Compound & Space group & Method & Remark & Result & measured \\
\hline
MnCo3 & Pm-3m & r2SCAN meta-GGA & - & max. atomic moment 3.49 μB; magnetization 2.24 T; magnitude of the spin polarisation of the Fermi-level density of states 61 %; energy by which FM order is favored over the best competing order 95 meV per magnetic atom & Co0.75Mn0.25 (alloy, Fm-3m): ordered moment = 0.6 μB (for Co, average moment), saturation moment per atom = 0.5 μB (magnetisation) \\
Gd2SiI2 & P-3m1 & r2SCAN meta-GGA & - & max. atomic moment 7.06 μB; magnetization 0.00 T; energy by which FM order is favored over the best competing order -14 meV per magnetic atom & - \\
Na12Co4NbO4(CO3)4(PO4)3 & P1 & r2SCAN+U & - & max. atomic moment 2.61 μB; magnetization 0.00 T; energy by which FM order is favored over the best competing order -3 meV per magnetic atom & - \\
Fe3Rh4Ge & P4/mmm & r2SCAN meta-GGA & the magnetic order is undecided & max. atomic moment 3.47 μB; magnetization 0.43 T; magnitude of the spin polarisation of the Fermi-level density of states 37 %; energy by which FM order is favored over the best competing order -1 meV per magnetic atom & - \\
Zn2Co3O8 & C2/m & r2SCAN meta-GGA & the magnetic order is undecided & max. atomic moment 0.71 μB; magnetization 0.28 T; magnitude of the spin polarisation of the Fermi-level density of states 100 %; energy by which FM order is favored over the best competing order 5 meV per magnetic atom & - \\
ZrCo4Ga3 & P4/mmm & r2SCAN meta-GGA & - & max. atomic moment 1.04 μB; magnetization 0.00 T; magnitude of the spin polarisation of the Fermi-level density of states 0.00 %; energy by which FM order is favored over the best competing order -48 meV per magnetic atom & - \\
Sc11Ga20TcO48 & P1 & r2SCAN meta-GGA & - & max. atomic moment 1.27 μB; magnetization 0.03 T & - \\
NiSc7Br12 & R-3 & r2SCAN+rVV10 & the magnetic order is undecided & max. atomic moment 0.50 μB; magnetization 0.02 T; energy by which FM order is favored over the best competing order 1 meV per magnetic atom & - \\
LuTiGe & P4/nmm & r2SCAN meta-GGA & - & max. atomic moment 0.70 μB; magnetization 0.10 T; magnitude of the spin polarisation of the Fermi-level density of states 34 %; energy by which FM order is favored over the best competing order 13 meV per magnetic atom & - \\
Mn23SnF48 & P1 & r2SCAN+U & - & max. atomic moment 4.28 μB; magnetization 0.06 T; energy by which FM order is favored over the best competing order -17 meV per magnetic atom & - \\
gadolinium orthogallate & Pnma & HSE06 hybrid DFT & - & max. atomic moment 6.87 μB; magnetization 0.00 T; energy by which FM order is favored over the best competing order -1 meV per magnetic atom & - \\
Rh3B & Pnma & r2SCAN meta-GGA & - & max. atomic moment 0.14 μB; magnetization 0.11 T; magnitude of the spin polarisation of the Fermi-level density of states 11 % & - \\
Zr3TeCl7 & P3m1 & r2SCAN+rVV10 & the magnetic order is undecided & max. atomic moment 0.50 μB; magnetization 0.11 T; energy by which FM order is favored over the best competing order -1 meV per magnetic atom & - \\
Cu3Mo2O8(OH)2 & P-1 & r2SCAN+U & the magnetic order is undecided & max. atomic moment 0.69 μB; magnetization 0.00 T; energy by which FM order is favored over the best competing order -2 meV per magnetic atom & - \\
β-bismuth iron oxide & Pnma & r2SCAN+rVV10 & - & max. atomic moment 3.81 μB; magnetization 0.00 T; energy by which FM order is favored over the best competing order -271 meV per magnetic atom & BiFeO3 (R3c): ordered moment = 3.8 μB (for Fe, approximate); BiFeO3 (rhombohedral R3c): saturation magnetisation = 0.0149 T (film, 298 K, weak ferromagnetism, maximum field 30 kOe, substrate contribution subtracted, magnetic hysteresis loop) \\
Ba15LaCu8O24 & C2 & r2SCAN+U & the magnetic order is undecided & max. atomic moment 0.51 μB; magnetization 0.01 T & - \\
Mn5Ga2Si & I4/mmm & r2SCAN meta-GGA & the magnetic order is undecided & max. atomic moment 3.53 μB; magnetization 0.76 T; magnitude of the spin polarisation of the Fermi-level density of states 20 %; energy by which FM order is favored over the best competing order -59 meV per magnetic atom & - \\
perovskite holmium orthochromite & - & r2SCANh & 4f moments left out & max. atomic moment 2.38 μB; magnetization 0.00 T; energy by which FM order is favored over the best competing order -28 meV per magnetic atom & ordered moment = 3.4 μB (for Ho, 4.2 K, ferromagnetic component only) \\
Sc3VO6 & Ia-3 & r2SCAN+rVV10 & the magnetic order is undecided & max. atomic moment 1.53 μB; magnetization 0.00 T; energy by which FM order is favored over the best competing order 0.0 meV per magnetic atom & - \\
Al2IrO6 & P4_2/mnm & r2SCAN meta-GGA & - & max. atomic moment 0.34 μB; magnetization 0.00 T; magnitude of the spin polarisation of the Fermi-level density of states 0.00 %; energy by which FM order is favored over the best competing order -13 meV per magnetic atom & - \\
Hg16Cd15ReO16Se16 & P1 & r2SCAN meta-GGA & the magnetic order is undecided & max. atomic moment 0.95 μB; magnetization 0.02 T; magnitude of the spin polarisation of the Fermi-level density of states 10 %; energy by which FM order is favored over the best competing order 0.0 meV per magnetic atom & - \\
GaV3O8 & P2_1/m & HSE06 hybrid DFT & - & max. atomic moment 0.72 μB; magnetization 0.00 T; energy by which FM order is favored over the best competing order -9 meV per magnetic atom & - \\
Lu12Y11MoO26(O2)11 & Cm & HSEsol & the magnetic order is undecided & max. atomic moment 0.41 μB; magnetization 0.01 T & - \\
CaNb3O6 & Immm & r2SCAN+rVV10 & - & max. atomic moment 0.17 μB; magnetization 0.00 T; energy by which FM order is favored over the best competing order -10 meV per magnetic atom & - \\